Computed values

Na (space group Im-3m)
functional: optB88-vdW
mean atomic volume: 36.0 Å³ per atom
experimental value: volume 37.98 Å³/atom (78 K, diffraction)